Simulation summary

Within MACE-MPA-0 (machine-learned potential), PdNiHf$_{8}$ [P4/mmm, no. 123] (+2% uniaxial strain along [110]) is found to have a volume of 20.2 Å³/atom. Experimentally, CaAlF5 (C2/c) has a volume of 13.09 Å³/atom (diffraction). CaAlF$_{5}$ (calcium pentafluoroaluminate) [Immm, no. 71] was studied in SevenNet-0 (machine-learned potential), where its volume equals 13.8 Å³/atom. Within rVV10, C8H10Sb2 [P21/c] is found to have a volume of 10.2 Å³/atom. Experiment gives AgGaSe2 (I-42d) a volume of 24.26 Å³/atom (diffraction). Within rSCAN, chalcopyrite AgGaSe2 [I-42d] is found to have a volume of 24.8 Å³/atom. SnZnCl$_{6}$ [R-3, no. 148] was studied in PBEsol, where its volume equals 22.7 Å³/atom. Ru$_{8}$Ir [I4/mmm, no. 139] was studied in PBEsol, where its volume equals 13.4 Å³/atom. chalcopyrite copper gallium telluride (-1.5% uniaxial strain along [100]) was studied in r2SCAN, where its volume equals 27.2 Å³/atom. Within r²SCAN+rVV10, Yb2O2S [P-3m1] (at 6 GPa) is found to have a volume of 14.6 Å³/atom.